First-principles data

| formula | space group | system | measured | method | remark | result |
|---|---|---|---|---|---|---|
| CaBi2O6 | P-31m | He_{i}⁰, 27-atom cell | - | r²SCAN | - | calculated widest gap near the Fermi level 1.655 eV; calculated gap between filled and empty levels 1.655 eV |
| Sc2S2BrI | Pmm2 | Cl_{Br}, 1 in 4 | - | B1WC | - | calculated widest gap near the Fermi level 2.677 eV; calculated gap between filled and empty levels 2.677 eV |
| Sr5Bi2O2 | P4/mmm | Sc substituting for Sr (12-fold site), 1 in 20 | - | DD-r2SCANH | doubtful: the k-mesh, or the interpolation on it, may be too coarse | calculated widest gap near the Fermi level 0.804 eV; net spin moment of the cell 1 μB; largest spin moment on one atom 0.115 μB |
| Y6ScGaN8 | R-3m | Y_{i}⁰, 48-atom cell | - | HSE | - | calculated widest gap near the Fermi level 0.682 eV; calculated gap between filled and empty levels 0.000 eV |
| Cs2CoSiO4 | Cmc21 | - | - | GGA-PBEsol | - | calculated widest gap near the Fermi level 0.662 eV; calculated gap between filled and empty levels 0.662 eV |
| ScSH | P-6m2 | Cd_{Sc}, 1 in 8 | - | HSE | - | calculated widest gap near the Fermi level 1.654 eV; calculated gap between filled and empty levels 0.000 eV |
| Pb4Zr3TiO12 | Cm | S_{O} (site 2 of 7), 8.33% S | - | GW (G₀W₀@r2SCAN) | - | calculated widest gap near the Fermi level 3.158 eV; calculated gap between filled and empty levels 3.158 eV |
| MgCdZn4O6 | Pm | - | - | HSE | - | calculated widest gap near the Fermi level 2.252 eV; calculated gap between filled and empty levels 2.252 eV |
| YScGa2N4 | P2/m | neutral Y vacancy, 32-atom cell | - | DFT-LDA | doubtful: the moment doesn't fit the electron count, so bands are partly filled on this k-mesh | calculated widest gap near the Fermi level 1.395 eV; calculated gap between filled and empty levels 0.000 eV |
| ordered ZnS0.25Se0.75 | Cm | V_{Se}⁰ (site 2 of 3), 32-atom cell | - | evGW0@r2SCAN | - | calculated widest gap near the Fermi level 3.177 eV; calculated gap between filled and empty levels 3.177 eV |
| PbSnTe2 | R3m | Sn_{Pb}⁰, 28-atom cell | - | r2SCANh | - | calculated widest gap near the Fermi level 0.903 eV; calculated gap between filled and empty levels 0.903 eV |
| SnI2O6F2 | P21 | V_{I}⁰ (site 2 of 2), 44-atom cell | undoped SnI2O6F2 (P21): band gap = 4.08 eV | HSE06+SOC | doubtful | calculated widest gap near the Fermi level 3.221 eV |
| wurtzite MgSe | - | Ga_{Mg}, 1 in 24 | undoped MgSe (zinc blende, F-43m): band gap = 4.05 eV (300 K) | HSE03 | - | calculated widest gap near the Fermi level 2.308 eV; calculated gap between filled and empty levels 0.364 eV; net spin moment of the cell 1 μB; largest spin moment on one atom 0.236 μB |
| Ag2HgGeSe2Te2 | C2 | - | - | r2SCAN0 | - | calculated widest gap near the Fermi level 1.328 eV; calculated gap between filled and empty levels 1.328 eV |
| ordered Ba0.25Sr0.75S | P4/mmm | - | - | optPBE-vdW | - | calculated widest gap near the Fermi level 2.402 eV; calculated gap between filled and empty levels 2.402 eV |
| ordered Ga0.2Al0.8N | Cm | V_{N}⁰ (site 5 of 5), 50-atom cell | - | GGA-PBEsol | doubtful: the moment doesn't fit the electron count, so bands are partly filled on this k-mesh | calculated widest gap near the Fermi level 2.759 eV; calculated gap between filled and empty levels 0.000 eV |
| ordered CdS0.2Te0.8 | Cm | Bi_{Te} (site 2 of 2), 1 in 12 | - | r²SCAN | - | calculated widest gap near the Fermi level 0.617 eV; calculated gap between filled and empty levels 0.000 eV |
| K2ZnTe2 | C2/c | Cu_{i}⁰, 30-atom cell | undoped K2ZnTe2 (Ibam): band gap = 3.0 eV (powder, optical) | GGA-PBEsol | - | calculated widest gap near the Fermi level 1.119 eV; calculated gap between filled and empty levels 0.000 eV |
| InAl4BAs6 | P3m1 | Sn_{In}, 1 in 4 | - | HSE | doubtful | calculated widest gap near the Fermi level 0.365 eV |
| In5Ga2P6As | P1 | V_{In}⁰ (site 2 of 5), 28-atom cell | - | GGA-PBEsol | - | calculated widest gap near the Fermi level 0.575 eV; calculated gap between filled and empty levels 0.000 eV |
| vacancy-ordered double perovskite Rb2TiBr6 | - | O_{i}⁰, 36-atom cell | - | DD-RSH-CAM | - | calculated widest gap near the Fermi level 4.087 eV; calculated gap between filled and empty levels 4.087 eV |
| CaLaAgSe3 | P21/m | - | - | HSE | - | calculated widest gap near the Fermi level 1.626 eV; calculated gap between filled and empty levels 1.626 eV |
| Ca2MnSe3 | Cmcm | Ga_{Mn}, 1 in 6 | - | HSE | - | calculated widest gap near the Fermi level 1.177 eV; calculated gap between filled and empty levels 0.795 eV; net spin moment of the cell 24 μB; largest spin moment on one atom 4.390 μB |
| Na3POS3 | Cmc21 | neutral H interstitial, 32-atom cell | - | evGW@r2SCAN | doubtful | calculated widest gap near the Fermi level 2.900 eV |
| In2Ga2Al3N7 | Cm | Mg_{Al} (site 3 of 3), 1 in 6 | - | HSE | - | calculated widest gap near the Fermi level 2.056 eV; calculated gap between filled and empty levels 0.000 eV |
| ceria (CeO2) | Fm-3m | C_{O}, 6.25% C | undoped CeO2 (Fm-3m): band gap = 3.2 eV (bulk) | r²SCAN | doubtful | calculated widest gap near the Fermi level 1.111 eV |
| Ag3PSe4 | Pmn21 | Ge substituting for Ag (site 2 of 2), 1 in 12 | - | optB88-vdW+U | - | calculated widest gap near the Fermi level 0.390 eV; calculated gap between filled and empty levels 0.000 eV |
| Hf4ZrSSe9 | P3m1 | - | - | HSE06+D3(BJ) | - | calculated widest gap near the Fermi level 1.116 eV; calculated gap between filled and empty levels 1.116 eV |
| Cd4Zn4SSe7 | Pm | Hg substituting for Cd (site 4 of 4), 1 in 8 | - | HLE16 | - | calculated widest gap near the Fermi level 1.883 eV; calculated gap between filled and empty levels 1.883 eV |
| NaCl-type SrO | - | W_{Sr}, 1 in 16 | undoped SrO (Fm-3m): band gap = 5.7 eV | HSE | doubtful: the moment doesn't fit the electron count, so bands are partly filled on this k-mesh | calculated widest gap near the Fermi level 2.361 eV; calculated gap between filled and empty levels 0.000 eV; net spin moment of the cell 3 μB; largest spin moment on one atom 2.232 μB |
| Ga3Al3AsSb5 | Pm | - | - | r²SCAN | - | calculated widest gap near the Fermi level 0.655 eV; calculated gap between filled and empty levels 0.655 eV |
| CuHg2GaTe4 | I-4 | - | - | TASK | - | calculated widest gap near the Fermi level 0.302 eV; calculated gap between filled and empty levels 0.302 eV |